triclinic Bi2Sb2SeTe5 in P1, No. 1 was studied in GLLB-SC, where its calculated E_gap equals 0.35 eV. Within PBE, Sn3Ge7 in Cm is found to have a unit-cell parameter a of 14.10 Å, a b-axis lattice constant of 4.250 Å, a unit cell dimension c of 10.49 Å and an angle β between the conventional lattice vectors a and c of 119.2 °. the trigonal Al3PAs2(11-20) surface in P3m1, No. 156 (8.0 Å film) was studied in r2SCAN, where its γ_surf equals 0.89 J/m2. Within PBEsol, the full-Heusler AlRu2Ti(110) surface (4.3 Å film) is found to have a γ_surf of 2.61 J/m2. An I-on-Te substitution in rhombohedral ScAsSe2Te in R3m, No. 160 (1 in 7) was studied in PBE+D3(BJ), where its unit-cell parameter a equals 3.887 Å, its unit cell dimension c equals 27.73 Å, its mean dopant–neighbour distance over the 3 closest atoms equals 2.946 Å and its relative change in mean atomic volume equals 0.632 %. Within PBEsol, a neutral S vacancy (site 2 of 3) in Cd2Zn3S3Te2 in R3m (30-atom cell, from the pure elements) is found to have a defect formation energy of 3.06 eV. Within MACE-MPA-0 (machine-learned potential), a two-dimensional crystal of Sn2GeTe4Se2 is found to have an alloy formation energy referenced to the corresponding Sn2GeSe6 and Sn2GeTe6 sheets of -2.725 meV per atom. Within PBE, B1 PbS is found to have a unit-cell parameter a of 6.015 Å. Experiment gives it a = 5.94 Å (cubic). Within MACE-MPA-0 (machine-learned potential), tetragonal intermetallic CoAgAl2 in P4/mmm, No. 123 is found to have an isotropic shear modulus μ (Hill approximation) of 52.48 GPa, an aggregate Young's modulus Y (VRH) of 140.0 GPa, a C11 of 216.8 GPa, a C12 of 96.45 GPa, a C13 of 122.7 GPa and a C33 of 155.1 GPa. Within PBEsol, a neutral Al-on-In antisite in hexagonal indium aluminum oxide (InAlO3) in P63/mmc, No. 194 (30-atom cell) is found to have an average displacement of first-nearest-neighbor atoms away from the defect site of -0.188 Å and a maximum atomic displacement in the host lattice of 0.190 Å. The (001) surface of rock-salt MgS in Fm-3m (7.8 Å film) was studied in r2SCAN, where its E_vac − E_CBM equals 2.36 eV. A neutral As-site vacancy in hexagonal calcium gold arsenide (CaAuAs) in P63/mmc, No. 194 (24-atom cell) was studied in r2SCAN, where its average displacement of first-nearest-neighbor atoms away from the defect site equals -0.173 Å and its maximum atomic displacement in the host lattice equals 0.173 Å. 4H-Ag in P63/mmc was studied in PBE, where its density of electronic states g(E) within roughly 0.2 eV on either side of the Fermi level equals 0.276 states/eV per atom and its Fermi-surface average of vF equals 13.71 10⁵ m/s. Within PBE, rhombohedral scandium zirconium titanium oxide (Sc4Zr2TiO12) in R-3, No. 148 is found to have a density of 4.480 g cm⁻³, a ⟨dNN⟩ of 2.058 Å, a unit-cell parameter a of 5.356 Å, a unit cell dimension c of 26.95 Å, a mean nearest-neighbour (NN) distance of titanium for a coordination number of 6 of 2.002 Å and a mean nearest-neighbour (NN) distance of zirconium for a coordination number of 6 of 2.114 Å. A neutral S-site vacancy (site 3 of 3) in trigonal ordered WS1.5Te0.5 in P3m1, No. 156 (24-atom cell) was studied in PBE0, where its calculated largest spacing between adjacent energy levels near the Fermi level equals 1.078 eV, its calculated energy separation between the highest filled and lowest empty states equals 1.078 eV and its largest atomic spin magnetic moment equals 0.003 Bohr magnetons. Within PBEsol, a neutral S-site vacancy in rhombohedral ZnCdSSe in R3m, No. 160 (28-atom cell, from the pure elements) is found to have a defect formation energy of 2.43 eV. Within PBEsol, a neutral O interstitial in LaHg2 in P6/mmm (under -1% of biaxial strain in the (0001) plane, 36-atom cell, La-rich) (remark: doubtful) is found to have a defect formation energy of -3.41 eV. The (001) surface of valentinite (Sb2O3) (10.8 Å film) was studied in PBEsol, where its E_vac − E_VBM equals 5.33 eV. A F-on-N substitution (next to 2 Hf and 4 Zr) in tetragonal ordered Hf0.5Zr0.5N in P4/mmm, No. 123 (1 in 16) was studied in PBEsol, where its density of electronic states g(E) within roughly 0.4 eV on either side of the Fermi level equals 0.316 states/eV per atom. Within PBE0@PBE, a film with its surfaces parallel to the (001) planes of tin oxide (SnO2) (about 8 Å thick, with Hf for the outermost Sn) is found to have a calculated Eg^dir of 4.103 eV. Within rev-vdW-DF2, the (001) surface of IrSn4 in Ccce (6.3 Å film) is found to have a calculated E_gap of 0.00 eV. In experiments on bulk IrSn4 (I41/acd), the band gap is 0 eV (a metal, no gap). the α-Fe(001) surface (7.1 Å film) was studied in PBE, where its magnetic moment equals 2.67 μ_B/atom. Within PBE, a neutral O-site vacancy (next to 4 La) in pyrochlore Sn2La2O7 (44-atom cell) (remark: doubtful) is found to have a net magnetic moment of the simulation cell (spin only) of 0.107 Bohr magnetons and a largest atomic spin magnetic moment of 0.012 Bohr magnetons. A two-dimensional crystal of delta-GaSe (2 layers) was studied in r2SCAN+D3(BJ)-ATM, where its me* equals 0.16 m_0. A neutral Al-on-Ni antisite (site 1 of 2) in orthorhombic intermetallic Co2Ni3Al5 in Cmmm, No. 65 (40-atom cell) was studied in r2SCAN+rVV10, where its density of electronic states g(E) within roughly 0.4 eV on either side of the Fermi level equals 0.442 states/eV per atom. the monoclinic NiRuGeSi(001) surface in P21, No. 4 (9.4 Å film) was studied in PBE, where its electron work function equals 4.52 eV. A neutral Sc-on-Y antisite in YSc2InN4 in P2/m (32-atom cell) was studied in PBEsol, where its average displacement of first-nearest-neighbor atoms away from the defect site equals -0.066 Å and its maximum atomic displacement in the host lattice equals 0.069 Å. Within PBEsol, a Sb-on-Ge substitution in rhombohedral GeS in R3m, No. 160 (12.5% Sb) is found to have a unit-cell parameter a of 3.735 Å, a unit cell dimension c of 9.820 Å, a mean dopant–neighbour distance over the 6 closest atoms of 2.765 Å and a relative change in mean atomic volume of 2.920 %. Within LDA, trigonal B3PAsSb in P3m1, No. 156 is found to have a unit-cell parameter a of 3.414 Å, a unit cell dimension c of 8.381 Å, a density of 5.106 g cm⁻³, a ⟨dNN⟩ of 2.024 Å and a shortest nearest-neighbor distance of 1.940 Å. fluorite-type Al2Pt in Fm-3m, No. 225 was studied in PBE (remark: doubtful: it includes the strain energy of another functional's geometry), where its ΔHf equals -0.90 eV/atom. When it is measured, the formation enthalpy is -252 kJ/mol (quoted from the de Boer and Pretorius compilations). La substituting for Lu in LuH3O3 in P63 (1 in 4) was studied in PBEsol, where its unit-cell parameter a equals 6.229 Å, its unit cell dimension c equals 3.517 Å, its mean dopant–neighbour distance over the 15 closest atoms equals 2.640 Å and its relative change in mean atomic volume equals 5.576 %. MgCd2Zn3O6 in R3 was studied in SevenNet-0 (machine-learned potential), where its isotropic shear modulus μ (Hill approximation) equals 31.11 GPa, its aggregate Young's modulus Y (VRH) equals 85.41 GPa, its maximum zone-centre vibrational frequency of the computational cell equals 528.7 cm⁻¹, its enthalpy of mixing ΔH_mix from the P3m1 end members MgZnO2 and CdZnO2 equals -0.044 meV per atom, its Voigt-Reuss-Hill Poisson ratio ν_VRH equals 0.372 and its polycrystalline longitudinal elastic wave velocity vl equals 5.316 km/s.